First-principles data

Cs3Ti2CrF12 (Amm2) | PBEsol | D_calc 4.042 g/cm³ | mean nearest-neighbour (NN) spacing 2.113 Å | unit-cell edge length a 3.969 Å | length of lattice vector b 16.63 Å | unit-cell edge length c 9.639 Å | average Ti-site bond length (6 nearest neighbors) 1.948 Å
HgSbSeS2, nanosheet, +3.2% biaxial strain in its plane | PBE+D3(BJ) | theoretical direct gap E_g,dir 1.212 eV
CaMnO2 (C2/m), -0.8% biaxial strain in the (001) plane | PET-OMat-S (machine-learned potential) | V/N 13 A^3/atom
cubic TiAs (F-43m) | PBE | V/N 24 A^3/atom
Co2PdNi (Cmmm) | MACE-MPA-0 (machine-learned potential) | bulk modulus 195 GPa
CaF2-type NiSi2, +1.2% uniaxial strain along [001] | PBE (remark: without LO-TO splitting) | highest Γ-point phonon frequency 321 cm-1
wurtzite BeO (P63mc), +0.5% biaxial strain in the (0001) plane | MACE-MPA-0 (machine-learned potential) | V/N 7 A^3/atom; vs lab value: unstrained BeO (P63mc): volume = 6.90 Å³/atom (diffraction)
MgGeO3 (C2/m), +3% biaxial strain in the (001) plane, other dimensions held | PBEsol | mean nearest-neighbour (NN) spacing 1.877 Å | shortest Ge–X distance (X in the first shell) 1.757 Å | distance from Ge to its farthest first-shell neighbor 1.757 Å
cubic ScH2 (Fm-3m), on the lattice of LuH2 | r2SCAN | theoretical E_gap 0.0 eV
NaNbSe2 (P63/mmc) | r2SCAN | V/N 20 A^3/atom; vs lab value: volume = 20.10 Å³/atom (diffraction)
trigonal Mg2SnSe2Te (P3m1), at 1.5 GPa | PBE | theoretical E_gap 0.2 eV
Pb3STe2 (P-3m1) | r2SCAN | elastic tensor component C33 67.22 GPa | elastic tensor component C44 42.32 GPa | Poisson's ratio from the Hill-averaged bulk and shear moduli 0.256 | longitudinal acoustic velocity (polycrystalline average) 3.236 km s⁻¹ | polycrystalline shear wave velocity 1.853 km s⁻¹ | θ_D from the mean sound velocity 193.2 K
tetragonal LuTi2S4I (P4/mmm) | r2SCAN (remark: doubtful: it includes the strain energy of another functional's geometry) | formation energy from the elements -1.5 eV/atom
orthorhombic SnWO5 (Pmn21), -3% uniaxial strain along [100] | PBE | effective mass of electrons 0.90 m₀
hexagonal TiAl (P-6m2) | PBE | unit-cell edge length a 2.878 Å | unit-cell edge length c 4.648 Å | D_calc 3.728 g/cm³ | mean nearest-neighbour (NN) spacing 2.857 Å; vs lab value: TiAl (P4/mmm): density = 3.8 g/cm³ (stoichiometric binary)
monoclinic SnGe3TeSe3 (Pm), +1.6% biaxial strain in the (001) plane | rVV10 (remark: doubtful) | effective mass of electrons 0.25 m₀
Ti (Fm-3m) | EAM (force field) | bulk modulus 98 GPa; vs lab value: Ti (α (hcp), P63/mmc): bulk modulus = 105.1 GPa
HfSnCl8 (P2) | PBE (remark: doubtful: it includes the strain energy of another functional's geometry) | formation energy from the elements -1.4 eV/atom
SiGe (C2/m), +1.5% biaxial strain in the (100) plane | GFN1-xTB (tight binding) | energy difference ΔE with respect to the unstrained lattice 4.805 meV per atom | average in-plane stress (tensile positive) 2.178 GPa
orthorhombic Zn5SSe3Te (Imm2), +1.5% biaxial strain in the (001) plane | LDA | V/N 23 A^3/atom
monoclinic HfWO5 (Pm), +2% biaxial strain in the (001) plane | PBEsol | unit-cell edge length a 3.952 Å | length of lattice vector b 3.871 Å | unit-cell edge length c 6.535 Å | D_calc 7.469 g/cm³ | mean nearest-neighbour (NN) spacing 1.901 Å | shortest O–X distance (X in the first shell) 1.796 Å
trigonal PbAlSiH (P3m1), on the lattice of BaAlSiH | rVV10 | theoretical E_gap 0.0 eV
BaTiO3 (Amm2), +3% biaxial strain in the (001) plane | MACE-MPA-0 (machine-learned potential) | V/N 14 A^3/atom; vs lab value: unstrained BaTiO3 (Amm2): volume = 12.87 Å³/atom (diffraction)
rhombohedral Zn3InScO6 (R3m) | PBE | effective mass of electrons 0.22 m₀
orthorhombic CoPtNi6 (Pmm2) | PET-OMat-S (machine-learned potential) | frequency of the lowest Γ-point optical mode (negative values denote imaginary frequencies) 119.8 cm-1
K2TaNbO6 (P4/mmm) | LDA | formation energy from the elements -3.1 eV/atom
hexagonal Ho3Co11B4 (P6/mmm) | PBE | V/N 12 A^3/atom
rhombohedral MgInGaO4 (R3m) | PBEsol | D_calc 5.548 g/cm³ | mean nearest-neighbour (NN) spacing 1.987 Å | unit-cell edge length a 3.344 Å | unit-cell edge length c 25.30 Å | average Mg-site bond length (4 nearest neighbors) 1.984 Å
cubic YCd3 (Fm-3m), at 3 GPa | optB88-vdW (remark: without LO-TO splitting) | highest Γ-point phonon frequency 159 cm-1
orthorhombic Fe4Co3Ni (Cmmm) | PBE (remark: doubtful: it includes the strain energy of another functional's geometry) | formation energy from the elements 0.0 eV/atom
marcasite-type FeSe2 (Pnnm), +1.5% uniaxial strain along [001] | GW (G0W0 from PBE) (remark: doubtful) | theoretical E_gap 0.5 eV; vs lab value: unstrained FeSe2 (orthorhombic, Pnnm): band gap = 1.0 eV
HoOs2Sn2 (I4/mmm) | PBEsol | D_calc 12.33 g/cm³ | mean nearest-neighbour (NN) spacing 2.746 Å | unit-cell edge length a 4.404 Å | unit-cell edge length c 10.87 Å | average Os-site bond length (4 nearest neighbors) 2.582 Å